{"formula": "Ga3As2Bi", "sg": "I-4m2", "xc": "PBEsol+D3", "cell volume per atom [A^3/atom]": 25.2}
{"formula": "Pb4HgSnSe6", "sg": "P-3m1", "xc": "HSEsol", "remark": "doubtful: the step to a band edge, which was taken from another method's bands, may not hold here", "computed band gap [eV]": 0.58}
{"formula": "hexagonal boron nitride", "xc": "r²SCAN+rVV10", "effective mass of electrons [m0]": 0.54}
{"formula": "Ag2Ca3", "sg": "P4/mbm", "xc": "GGA-PBE", "density [g/cm3]": 3.815, "avg. NN distance rNN [Å]": 3.121, "a [Å]": 8.173, "unit cell dimension c [Å]": 4.379, "⟨dNN⟩ (Ag site, 9-fold coordination) [Å]": 3.210}
{"formula": "ordered W0.5Mo0.5S2", "sg": "Pm", "xc": "PBE+D3(BJ)", "smallest first-neighbour distance of sulfur [Å]": 2.399, "longest S–neighbour distance in the first coordination sphere [Å]": 2.407}
{"formula": "wurtzite LiF", "sg": "P63mc", "xc": "PBE0", "computed lowest direct band-gap energy E_dir [eV]": 10.73, "observed": "LiF (Fm-3m): band gap = 13.6 eV (direct)"}
{"formula": "niobium monophosphide (NbP)", "sg": "I4_1md", "case": "under 2 GPa pressure", "xc": "GGA-PBE", "computed band gap [eV]": 0.00, "observed": "NbP (non-centrosymmetric tetragonal, I41md) at ambient pressure: band gap = 0 eV (metallic, no gap)"}
{"formula": "NiPtFe2", "sg": "Cmmm", "case": "-1.5% equibiaxial strain in (010)", "xc": "MACE-MPA-0 (machine-learned potential)", "cell volume per atom [A^3/atom]": 12.8}
{"formula": "Au2NbZr", "sg": "Amm2", "xc": "PET-OMat-S (machine-learned potential)", "E_f [eV/atom]": -0.25}
{"formula": "ordered Cd0.6Zn0.4Se", "sg": "R3m", "case": "+1.5% equibiaxial strain in (11-20)", "xc": "Stillinger-Weber (force field)", "cell volume per atom [A^3/atom]": 26.1}
{"formula": "VAl2Mn3O8", "sg": "C2/m", "xc": "r²SCAN", "largest atomic spin magnetic moment [μB]": 4.420}
{"formula": "GaNi4CuSe8", "sg": "F-43m", "xc": "r²SCAN", "D(E) averaged from about 0.4 eV below to about 0.4 eV above EF [states/eV per atom]": 0.573}
{"formula": "AlGaIn2O6", "sg": "R3", "case": "-1.2% [1-100] uniaxial strain", "xc": "MACE-MPA-0 (machine-learned potential)", "cell volume per atom [A^3/atom]": 10.9}
{"formula": "AgBa2Sb", "sg": "Fm-3m", "xc": "GGA-PBEsol", "remark": "without LO-TO splitting", "top zone-centre optical mode [1/cm]": 95}
{"formula": "TaTiCN", "sg": "P4/mmm", "case": "+3.6% shear strain between [001] and [100]", "xc": "r²SCAN", "avg. NN distance rNN [Å]": 2.179, "smallest first-neighbour distance of carbon [Å]": 2.179, "longest C–neighbour distance in the first coordination sphere [Å]": 2.189}
{"formula": "chalcopyrite-type zinc tin antimonide", "case": "under 1 GPa pressure", "xc": "r²SCAN", "remark": "without LO-TO splitting", "top zone-centre optical mode [1/cm]": 207}